Computed values

Task: estimate the r²SCAN result for WNb₃C₄ (space group #221).
Answer: volume 11 Å^3/atom

Task: estimate the BEEF-vdW result for AlCo₂Si₂ (space group #164).
Answer: volume 12 Å^3/atom

Task: estimate the r²SCAN result for Pt₅IrHf₂ (space group #189).
Answer: volume 16 Å^3/atom

Experiment gives ZrP2O7 (Pbca) a volume of 14.01 Å³/atom (diffraction).
Q: What does r²SCAN give for zirconium diphosphate (ZrP₂O₇) (space group #58)?
A: The volume is 16 Å^3/atom.

As measured, Tl2ZnI4 (P21) has a volume of 38.66 Å³/atom (diffraction).
Task: estimate the r²SCAN+rVV10 result for Tl2ZnI4 (space group P21/m).
Answer: volume 39 Å^3/atom

Task: estimate the r²SCAN result for HfPoSe (space group #62).
Answer: volume 31 Å^3/atom

Task: estimate the r²SCAN result for Lu2O2(SO4) (space group I-42m).
Answer: volume 12 Å^3/atom

Experiment gives NaSiBO4 (P63) a volume of 10.25 Å³/atom (diffraction).
Task: estimate the GGA-PBEsol result for NaSiBO4 (space group I-4).
Answer: volume 11 Å^3/atom

Q: What does r²SCAN give for Bi₂IrHf₄Li (space group #140) (no spin)?
A: The volume is 21 Å^3/atom.

In experiments on PrRbS2 (R-3m), the volume is 29.44 Å³/atom (293 K, diffraction).
Task: estimate the r²SCAN+rVV10 result for PrRbS₂ (space group #166).
Answer: volume 30 Å^3/atom

Q: What does r²SCAN give for NbSrF₇ (space group #149)?
A: The volume is 18 Å^3/atom.

Task: estimate the r²SCAN+rVV10 result for TiThF₈ (space group #38).
Answer: volume 16 Å^3/atom

Q: What does r²SCAN give for ZnCs₂H₄ (space group #62)?
A: The volume is 21 Å^3/atom.

Q: What does r²SCAN give for Cu₃LuS₃ (space group #148)?
A: The volume is 17 Å^3/atom.

Task: estimate the r²SCAN result for IrOs₃B₄ (space group #38).
Answer: volume 10 Å^3/atom

In the lab, TaSi2 (P6222) shows a volume of 14.47 Å³/atom (diffraction).
Task: estimate the GGA-PBE result for hexagonal tantalum disilicide.
Answer: volume 15 Å^3/atom

Task: estimate the r²SCAN result for NbZr₁₁Cs₂Te₈ (space group #51).
Answer: volume 31 Å^3/atom

Task: estimate the optB86b-vdW result for TiBiO₃Br (space group #12).
Answer: volume 17 Å^3/atom

Q: What does r²SCAN give for In₄Ir₄Sc (space group #119)?
A: The volume is 18 Å^3/atom.

Task: estimate the DFT-LDA result for GaZn₂Se₃Cl (space group #1).
Answer: volume 23 Å^3/atom

Q: What does r²SCAN give for magnesium fluorosilicate (MgSiF₆) (space group #148)?
A: The volume is 11 Å^3/atom.

Q: What does GGA-PBE give for AgRu₂La₂ (space group #139)?
A: The volume is 25 Å^3/atom.

Task: estimate the r²SCAN result for BeSiAs₂ (space group #26).
Answer: volume 19 Å^3/atom

Q: What does r²SCAN give for PKU-5 (Al4B6O15)?
A: The volume is 10 Å^3/atom.